First-principles data

* In2 S1 Sn1 in I-42d: WC calculated energy gap 0.00 eV
* H5 K2 Sc1 in P4/mmm: r²SCAN calculated energy gap 2.73 eV
* L10 MnGa in P4/mmm, +3% uniaxial strain along [110]: r²SCAN (remark: not the ground state) calculated energy gap 0.00 eV
* As1 Se4 Y5 in Immm, lattice parameters set to Sc₅AsSe₄ values: r²SCAN calculated energy gap 0.00 eV
* Ga1 Pd6 W1 in P4/mmm, -2% equibiaxial strain in (100): TM calculated energy gap 0.00 eV
* Cl4 Ga1 Hg1 in P-1, -2.4% uniaxial deformation along [100]: GW (G₀W₀@r2SCAN) calculated energy gap 5.14 eV
* Ca1 Hf1 O6 Pb2 in F-43m: HSE calculated energy gap 4.26 eV
* ordered Hf₀.₆Ti₀.₄Se₁.₈Te₀.₂ in P3m1, -1.5% uniaxial deformation along [11-20]: r2SCAN+D3(BJ) calculated energy gap 0.00 eV
* Mn3 Pt1 in P-4m2, uniaxial strain ∥ [100]: +1.6%, transverse dimensions constant: r²SCAN calculated energy gap 0.00 eV; vs measured: unstrained Mn3 Pt1 (cubic L1_2, Pm-3m): band gap 0 eV (metallic, no gap)
* Fe-langasite Sr₃Fe₃Si₂SbO₁₄, parallel (FM) spin order: GGA-PBEsol calculated energy gap 0.61 eV
* Bi1 O6 Sb1 Y2 in R3: HSEsol calculated energy gap 4.34 eV
* Ag1 Au1 Ni1 Sb1 in P3m1: rev-vdW-DF2 calculated energy gap 0.00 eV
* Co2 Fe2 Mn3 in R3m: r2SCAN+rVV10 calculated energy gap 0.00 eV
* O2 S1 Se1 Te2 in Pm, ε_biax = +2% in the (001) plane, all other strains zero: HSE06+D3 calculated energy gap 2.15 eV
* C4 Nb4 Ti1 in I4/m, +1% uniaxial deformation along [110]: HSE03 calculated energy gap 0.00 eV
* F1 H11 Sc4 in Cm: r2SCAN+D3(BJ) calculated energy gap 0.00 eV
* Sn3 U1 in P4/mmm, +3% equibiaxial strain in (110): GGA-PBEsol calculated energy gap 0.00 eV; vs measured: unstrained Sn3 U1 (Pm-3m): band gap 0 eV (a metal, no gap)
* ordered Hf₂Fe₂CuRhAl₀.₅In₁.₅ in Fmm2, ε_biax = +1% in the (001) plane, all other strains zero: HSE12s calculated energy gap 0.00 eV
* Ir2 La1 Zn2 in I4/mmm: LDA (VWN) calculated energy gap 0.00 eV
* C1 Hf1 Mn1 in P-62m: LDA (VWN) calculated energy gap 0.00 eV
* Hg5 Se5 Te1 Zn1 in P3, +1% equibiaxial strain in (0001): WC calculated energy gap 0.00 eV
* ilmenite-type ZnSiO3 in R-3, +3.6% uniaxial strain along [0001]: Hartree-Fock calculated energy gap 14.98 eV
* gallium niobate (GaNbO₄) in P1, ordered P1 structure with 65% unlike-atom pairs: HSE calculated energy gap 4.06 eV
* ordered SnTaS₀.₅Se₃.₅ in P3m1, +0.8% equibiaxial strain in (0001): HSE06+D3(BJ) calculated energy gap 0.00 eV